DFT results

According to PBE+D3, β-NbPt$_{3}$ has an a-axis length of 4.877 angstrom, a b-axis lattice constant of 5.546 angstrom, a c-axis lattice parameter of 9.297 angstrom and an interaxial angle β of 100.69 °. Experimentally, it has b = 5.537 Å (on the paper's own axes). At the vdW-DF-cx level, NaInO$_{2}$ (sodium indate) (R-3m) shows an a-axis length of 3.250 angstrom and a c-axis lattice parameter of 16.452 angstrom. Measurements on it find a = 3.235, c = 16.35 Å (CsCl2I type). At the r2SCAN0 level, NaCeP2Se6 (P21/c) shows an a-axis length of 12.414 angstrom, a b-axis lattice constant of 7.750 angstrom, a c-axis lattice parameter of 11.764 angstrom and an interaxial angle β of 112.81 °. According to r2SCANh, Sr$_{5}$Nb$_{4}$O$_{15}$ (P-3c1) has an a-axis length of 5.657 angstrom and a c-axis lattice parameter of 22.917 angstrom. Experiment gives it a = 5.655 Å (powder X-ray diffraction). At the rVV10 level, Cs3Sb2Br9 (P-3m1) shows an a-axis length of 7.857 angstrom and a c-axis lattice parameter of 9.748 angstrom. In the lab, it shows a = 7.93, c = 9.716 Å. At the revPBE+D3 level, KSb$_{5}$S$_{8}$ (Pc) shows an a-axis length of 7.968 angstrom, a b-axis lattice constant of 19.098 angstrom, a c-axis lattice parameter of 11.648 angstrom and an interaxial angle β of 130.71 °. According to rVV10, Pb$_{2}$O$_{3}$ (lead sesquioxide) (P2$_{1}$/c) has an a-axis length of 7.691 angstrom, a b-axis lattice constant of 5.790 angstrom, a c-axis lattice parameter of 7.916 angstrom and an interaxial angle β of 112.76 °. According to optB86b-vdW, sillenite Bi$_{12}$GeO$_{20}$ has an a-axis length of 10.170 angstrom. In the lab, it shows a = 10.146 Å (single crystal).